Calculated properties

With PET-MAD-S 1.6 (machine-learned potential), we obtain for monoclinic WGeSiO6 (space group P2) a volume of 15.6 Å³/atom.
Calculations on tetragonal K2TaBiO6 (space group P4/mmm) (at 4 gigapascals) with vdW-DF-cx yield a volume of 13.7 Å³/atom.
Calculations on orthorhombic WMo3S8 (space group Pmm2) with r2SCAN+rVV10 yield a volume of 18.1 Å³/atom.
Calculations on hexagonal Ti2AlN3 (space group P63mc) with MACE-MPA-0 (machine-learned potential) yield a volume of 11.5 Å³/atom.
With PBE, we obtain for monoclinic LiAlW2O8 (space group P2) (-0.75% equibiaxial strain in (100)) a volume of 10.5 Å³/atom.
With RPBE, we obtain for fcc Ir (space group Fm-3m) a volume of 14.7 Å³/atom. In the lab, it shows a volume of 14.15 Å³/atom (diffraction).
Calculations on orthorhombic CdHgTe2 (space group Pmc21) (+3.6% axial strain in the [100] direction) with PBEsol yield a volume of 34.8 Å³/atom.
Calculations on hexagonal Y5GaN6 (space group P-6m2) with MACE-MPA-0+D3(BJ) (machine-learned potential) yield a volume of 16.1 Å³/atom.
Calculations on Cd4Se3Te (space group P3m1) with SevenNet-l3i5 (machine-learned potential) yield a volume of 31.5 Å³/atom.
Calculations on cubic perovskite PbTiO3 (at 12 gigapascals) with PBE yield a volume of 11.8 Å³/atom. In experiments on PbTiO3 (P4mm) at ambient pressure, the volume is 12.68 Å³/atom (298 K, diffraction).
Calculations on tetragonal Th2Si (space group I4/mcm) with PET-MAD-S 1.6 (machine-learned potential) yield a volume of 26.4 Å³/atom.
Calculations on trigonal W2SSe3 (space group P-3m1) with GFN1-xTB (tight binding) yield a volume of 18.3 Å³/atom.